Calculated properties

When Cu₃Co₂ (No. 71) is calculated with DFT-PBE, the net spin moment is 0.68 μB/atom.

Experiment gives BiMn (P63/mmc) a saturation moment per atom of 1.92 μB (NiAs type, low-temperature phase). When BiMn (No. 194) is calculated with DFT-PBEsol, the net spin moment is 1.72 μB/atom.

When ordered FeAl₀.₅Ga₀.₅F₅ (No. 12) is calculated with DFT-r2SCAN, the net spin moment is 0.57 μB/atom.

When the (100) surface of CdMnS2 (Pmn21) (8.2 Å film) is calculated with DFT-PBEsol, the net spin moment is 1.25 μB/atom.

When an atomically thin sheet of CrCl₃ is calculated with DFT-PBE, the net spin moment is 0.75 μB/atom.

When the (101̄0) PdFe surface (No. 194) (slab thickness = 4.6 Å) is calculated with r²SCAN+rVV10, the net spin moment is 1.70 μB/atom.

When an atomically thin sheet of MnPS₃ is calculated with DFT-HSE06 (remark: not the ground state), the net spin moment is 1.00 μB/atom.

We ran DFT-PBEsol on a (001) film of MnSe (about 10 Å thick) and found that its net spin moment is 2.04 μB/atom.

We ran PBE+D3(BJ) on an atomically thin sheet of PbO-type FeTe (3L) and found that its net spin moment is 0.99 μB/atom.

When a (111) film of Mo (about 8 Å thick, with Fe for the outermost Mo) is calculated with AM05, the net spin moment is 0.46 μB/atom.

We ran RPBE on SnRuSr₂O₆ (No. 87) and found that its net spin moment is 0.20 μB/atom.

We ran DFT-PBEsol on Fe2Si (Fmmm) and found that its net spin moment is 0.75 μB/atom.

When CoCd₃SeS₃ (No. 38) is calculated with DFT-PBE, the net spin moment is 0.38 μB/atom.

When Al₅Cu₂Rh₅Ti₂ (No. 99) is calculated with DFT-PBEsol, the net spin moment is 0.01 μB/atom.

When MnW₃ (No. 166) is calculated with DFT (LDA), the net spin moment is 0.28 μB/atom.

When the (010) Pt₃Co₂Fe surface (No. 12) (slab thickness = 5.7 Å) is calculated with DFT-PBE, the net spin moment is 1.44 μB/atom.

Experimentally, Fe (Im-3m) has a saturation moment per atom of 2.2 μB (bcc). When bcc Fe (No. 229) is calculated with DFT-PBEsol, the net spin moment is 2.10 μB/atom.

We ran DFT-r2SCAN on the (110) ordered MnGa₀.₅Al₀.₅ surface (No. 47) (slab thickness = 6.5 Å) and found that its net spin moment is 1.66 μB/atom.

When the (112̄0) MnCdSeTe surface (No. 160) (slab thickness = 4.4 Å) is calculated with DFT-PBEsol (remark: not the ground state), the net spin moment is 1.25 μB/atom.

When the (100) surface of ZrCoH3 (Cmcm) (5.3 Å film) is calculated with r²SCAN+rVV10, the net spin moment is 0.25 μB/atom.

When VGeSn (Fdd2) is calculated with DFT-PBEsol, the net spin moment is 0.21 μB/atom.

We ran DFT-PBEsol on the (112̄0) CuCo surface (No. 187) (slab thickness = 6.2 Å) and found that its net spin moment is 0.88 μB/atom.

When Cu₃AgCo (No. 44) is calculated with revPBE, the net spin moment is 0.32 μB/atom.

In experiments on GdN (Fm-3m), the saturation moment per atom is 3.5 μB. When GdN (Fm-3m) is calculated with DFT-r2SCAN, the net spin moment is 3.50 μB/atom.

We ran DFT-r2SCAN on Ni₃Fe₃CoMn (No. 115) and found that its net spin moment is 1.98 μB/atom.

We ran DFT-PBE on the (100) surface of VCrPt4 (C2/m) (12.6 Å film) (remark: not the ground state) and found that its net spin moment is 0.44 μB/atom.

When the (101) Mn₂BaP₂ surface (No. 139) (slab thickness = 3.6 Å) is calculated with vdW-DF-C09, the net spin moment is 1.18 μB/atom.

When a (100)-oriented film of NiCoFe (approximately 12 Å in thickness, {0001}-oriented in the parent hexagonal frame, manganese in place of the outermost cobalt) is calculated with DFT (LDA) (remark: doubtful), the net spin moment is 0.55 μB/atom.

We ran PW91 on Fe₆LiGe₄ (No. 166) and found that its net spin moment is 0.82 μB/atom.

When the (100) Fe₂Cr₃ surface (No. 12) (slab thickness = 17.1 Å) is calculated with DFT (LDA) (remark: doubtful), the net spin moment is 0.50 μB/atom.

When Ni (Fm-3m) is measured, the saturation moment per atom is 0.6 μB (bulk). When Ni (Fm-3m) is calculated with DFT-PBE, the net spin moment is 0.67 μB/atom.

When the (110) PdPtFe₂ surface (No. 47) (slab thickness = 6.5 Å) is calculated with vdW-DF, the net spin moment is 1.69 μB/atom.